Calculated properties

PBEsol predicts that Pt5ZnAl2 [Cmmm] has a formation enthalpy of -0.80 eV per atom.
rVV10 predicts that Fe2CrCSn [P4/mmm] has a mean density of states in a window of roughly ±0.2 eV centred on EF of 0.795 states/eV per atom, a spin polarisation of the electronic states near the Fermi level of -17.99 % and a largest atomic spin magnetic moment of 1.391 Bohr magnetons.
r2SCAN gives RbCr5S8 [C2/m] ((001) biaxial strain, ε = +1%) an atomic volume of 19.3 Å³/atom. In the lab, unstrained RbCr5S8 (C2/m) shows a volume of 18.40 Å³/atom (diffraction).
PBEsol gives LaLuO3 [P3m1] (+0.8% biaxial strain in the (11-20) plane) an energy relative to the unstrained structure of 0.703 meV per atom and an average in-plane stress (tensile positive) of 1.150 GPa.
r2SCAN+D3(BJ) gives Ti2Cu3 [P4/nmm] ((001) biaxial strain, ε = +2.4%) an atomic volume of 13.6 Å³/atom. In experiments on unstrained Ti2Cu3 (P4/nmm), the volume is 13.67 Å³/atom (diffraction).
PBEsol predicts that Pd5CuP [P4/mmm] has a mean density of states in a window of roughly ±0.2 eV centred on EF of 0.541 states/eV per atom.
HSE06 gives Pd4Ag2AlZn [P4/mmm] an elastic modulus C33 of 172.3 GPa, an elastic modulus C44 of 75.09 GPa, a νH of 0.316, an isotropic aggregate VP of 4.543 km s⁻¹, a transverse wave speed cT in a polycrystalline solid of 2.356 km s⁻¹ and a Debye temperature derived from elastic moduli of 317.1 K.
PBEsol gives WCo4Au4 [Cm] an avg. NN distance at the Au site (12 neighbors) of 2.767 Å.
AK13 predicts that β-PbO [Pbcm] (uniaxial strain ∥ [010]: +1%) has a photon energy at which the absorption coefficient reaches 10 μm⁻¹ of 3.532 eV, a reflectance at 589 nm of 17.81 %, a n(589 nm) of 2.460, a k at 589 nm of 0.000, a n(193 nm) of 2.064 and a k at 193 nm of 1.447. When unstrained PbO (massicot, Pbcm) is measured, the refractive index is 2.51 (at 589 nm).
PET-OMat-S (machine-learned potential) predicts that Hf2Mn3Co [R-3m] has an elastic modulus C44 of 68.06 GPa, a νH of 0.360, an isotropic aggregate VP of 4.521 km s⁻¹, a transverse wave speed cT in a polycrystalline solid of 2.114 km s⁻¹ and a Debye temperature derived from elastic moduli of 294.9 K.
HISS predicts that CoPtNi6 [P-6m2] has a mean density of states in a window of roughly ±0.2 eV centred on EF of 0.241 states/eV per atom, a spin polarisation of the electronic states near the Fermi level of -17.45 % and a largest atomic spin magnetic moment of 2.018 Bohr magnetons.
r2SCAN gives HgSnSTe [P4/mmm] a mass per unit volume of 7.424 g/cm3, an average nearest-neighbor distance of 2.845 Å, a length of lattice vector a of 4.339 Å, a cell length c of 5.689 Å and an avg. NN distance at the Hg site (6 neighbors) of 2.994 Å.
rVV10 predicts that C12H36Cl12O6S6Tc3 [P-1] (remark: doubtful) has a harmonic average of the effective mass of holes over crystal directions of 6.816 mₑ.
r2SCAN+SOC predicts that Mg3Zn4Si2 [P-62m] has a computed E_gap of 0.00 eV.
HSE12 predicts that ScInSe3 [P21/m] has a computed E_gap of 2.08 eV.
PBEsol gives CdHg3Te4 [Amm2] a formation enthalpy of -0.22 eV per atom.
PBEsol gives Cs2CoF5 [P4/mmm] an atomic volume of 20.9 Å³/atom.
r2SCAN gives TlPtPO6 [P312] a computed E_gap of 0.73 eV.
BEEF-vdW gives Rb3KCu2Sb2 [Pm] (remark: doubtful) a harmonic average of the effective mass of holes over crystal directions of 1.822 mₑ.
PBEsol+D3(BJ)-ATM predicts that Sc3Au2Ga4 [C2/m] has a formation enthalpy of -0.77 eV per atom.
r2SCAN gives Ti7AlN2 [Fm-3m] a mass per unit volume of 4.572 g/cm3, an average nearest-neighbor distance of 2.240 Å, a length of lattice vector a of 8.275 Å and an avg. NN distance at the Al site (12 neighbors) of 2.926 Å.
vdW-DF-cx gives Ti2TaW6 [C2/m] (remark: doubtful: it includes the strain energy of another functional's geometry) a formation enthalpy of -0.07 eV per atom.
SevenNet-l3i5+D3(BJ) (machine-learned potential) predicts that LiSb3O4Br2 [Amm2] (remark: without LO-TO splitting) has an ω_max(Γ) of 529 cm⁻¹.
HSE06 gives Pb3O4 [Pbam] a length of lattice vector a of 7.143 Å, a lattice parameter b of 9.945 Å, a cell length c of 3.438 Å, a mass per unit volume of 9.322 g/cm3, an average nearest-neighbor distance of 2.204 Å and a smallest first-neighbour distance of oxygen of 2.143 Å. In the lab, Pb3O4 (P42/mbc) shows a density of 9.1 g/cm³ (298 K).